Crystal, Space group, Case, Functional, Remark, Result, experiment
Mg2SiO4, P-3m1, +1.2% uniaxial strain along [1-100], HSE12, -, calculated lowest direct bandgap 7.160 eV, "unstrained Mg2SiO4 (forsterite, Pnma): band gap = 8.8 eV"
TiTa₂W₃N₆, P3m1, -, PET-OMat-S (machine-learned potential), -, formation energy from the elements -0.80 eV atom⁻¹, -
In2Ga2NSb3, P3m1, -, DFT (r2SCAN), -, DOS within ~0.2 eV of E_F 0.142 states/eV per atom, -
HP3-SiS₂, -, -0.5% uniaxial strain parallel to [100], DFT (r2SCAN), -, atomic volume 22.2 Å³/atom, unstrained SiS2 (I-42d): volume = 21.34 Å³/atom (diffraction)
HfV₂N, P4/nmm, -, r2SCAN+D3(BJ), -, formation energy from the elements -1.00 eV atom⁻¹, -
K₄Ta₃NbO₁₂, Im3̄m, -, vdW-DF2, -, formation energy from the elements -3.03 eV atom⁻¹, -
Cd₄ZnSe₅, I4̄m2, -, DFT (PBEsol), -, θ_D^el 195.8 K, -
Rb2Ag2SeTe, P-6m2, -, DFT-LDA, -, atomic volume 29.4 Å³/atom, -
Ag₂InGaO₄, Pnnm, -, DFT (r2SCAN), -, calculated density 7.242 g/cm³; average distance from each atom to its closest neighbor 2.045 Å; lattice parameter a 5.446 Å; unit-cell parameter b 12.51 Å; c lattice constant 3.126 Å; average of the 2 shortest interatomic distances from the Ag site 2.092 Å, -
HgF, I4/mmm, at p = 4 GPa, HSE06+D3, doubtful: two programs disagree under rVV10, average distance from each atom to its closest neighbor 2.171 Å; shortest bond length from F to its first coordination sphere 2.171 Å; distance from F to its farthest first-shell neighbor 2.171 Å, -
Lu₃YO₆, P3m1, -, LAK, -, calculated lowest direct bandgap 4.857 eV, -
FeRhCoSi, F4̄3m, +2% uniaxial strain parallel to [001], hybrid DFT (HSE06), -, calculated E_g 0.00 eV, -
YRhC2, Amm2, -2% uniaxial strain along [010], DFT (r2SCAN), -, distance from Rh to its farthest first-shell neighbor 2.131 Å; mean lateral strain ε_lat 0.842 %, -
SrZrPt₂Zn₂, P3̄m1, -, PET-OMAD-S (machine-learned potential), -, bulk elastic modulus 80 GPa, -
TiOs2Pb, Fm-3m, -, HISS, -, polycrystalline shear modulus in the Voigt-Reuss-Hill approximation 131.1 GPa; Young's modulus (Voigt–Reuss–Hill average) 337.3 GPa; C11 425.3 GPa; C12 182.8 GPa; C44 138.0 GPa; ν_H 0.287, -
Li₂CaPbBr₆, R3, -, LC-ωPBE+SOC, -, lowest zone-center optical phonon frequency (negative if imaginary) 51.43 1/cm, -
Si₂GeSn, Cm, -, DFT (r2SCAN), -, lowest zone-center optical phonon frequency (negative if imaginary) 33.53 1/cm, -
SrO₂, Cmcm, -1% (001) biaxial strain, DFT (r2SCAN), doubtful: two programs disagree under PBEsol, lattice parameter a 5.125 Å; unit-cell parameter b 8.155 Å, -
HfAg₂Zn, Fm3̄m, -, HISS, -, lowest zone-center optical phonon frequency (negative if imaginary) 115.9 1/cm, -
In₂Al₃AsP₄, R3m, -, DFT (PBEsol), -, atomic volume 22.8 Å³/atom, -
SrVF₆, R3̄m, -, DFT (PBEsol), -, C44 9.34 GPa; largest local spin magnetic moment μ_spin 0.823 μB; ν_H 0.398; longitudinal wave speed c_L in a polycrystal 4.443 km s⁻¹; v_t (polycrystal) 1.826 km s⁻¹; θ_D^el 264.5 K, -
CuAl, Pm-3m, +0.8% biaxial strain in the (001) plane, DFT (r2SCAN), "doubtful: the k-mesh, or the interpolation on it, may be too coarse", ΔE vs. the undeformed cell -1.196 meV per atom; average of the two in-plane principal stresses (tension taken as positive) -2.189 GPa, -
Cs₂SbOF₅, I4mm, -, MS-PBEl, -, atomic volume 24.3 Å³/atom, -
Li₃UO₄, I4/mmm, +2% uniaxial strain parallel to [100], PET-OMat-S (machine-learned potential), -, atomic volume 10.8 Å³/atom, -
CuGaI4, I-4, at 1.5 GPa, hybrid DFT (HSE06), -, volumetric change -14.16 %, -
LiBa2CuAs2, P-6m2, -, DFT (PBEsol), -, directionally averaged hole effective mass (harmonic mean) 0.125 m_0; polycrystalline shear modulus in the Voigt-Reuss-Hill approximation 33.04 GPa; Young's modulus (Voigt–Reuss–Hill average) 80.74 GPa; C11 98.55 GPa; C12 25.03 GPa, -
MoGe, P4/nmm, -, DFT (r2SCAN), -, c-axis resistivity–mean free path product 31.28 10⁻¹⁶ Ω m², -
SmBi₂O₄Br, P4/mmm, -, DFT (r2SCAN), -, net magnetization 0.62 μB/atom, -
TiS₂, P6₃mc, +0.8% (0001) biaxial strain, r2SCAN+D3(BJ), without LO-TO splitting, highest-frequency Γ mode without LO–TO splitting 395 1/cm, -
Ge2Al3GaO8, P1, -, DFT (r2SCAN), -, ω_max(Γ) of the simulation cell 1018 1/cm; mixing energy relative to GeGa₂O₄ and GeAl₂O₄ in the Ama2 structure 1.676 meV per atom, -
In3B3As2Sb4, P3m1, -, hybrid DFT (HSE06), -, calculated E_g 0.00 eV, -
TiRhBi, F4̄3m, -, DFT (r2SCAN), -, atomic volume 20.2 Å³/atom, -